2H-SiC (P6₃mc, hexagonal), (112̄0) in-plane biaxial strain of +1%
functional: MACE-MPA-0 (machine-learned potential)
mean atomic volume: 10.8 Å^3/atom
observed: unstrained SiC (P63mc): volume 10.34 Å³/atom (diffraction)

orthorhombic InBr (Cmcm, orthorhombic)
functional: GW (G₀W₀@PBE)
calculated bandgap energy: 1.89 eV
observed: band gap 2.13 eV (single crystal, 2 K, wavelength-modulated absorption)

trigonal InSbO₄ (P3₁21, trigonal)
functional: DFT-PBEsol
mean atomic volume: 16.6 Å^3/atom

CeZr (R-3m), +0.5% biaxial strain in the (0001) plane
functional: DFT-PBEsol
(0001) out-of-plane strain: -0.394 %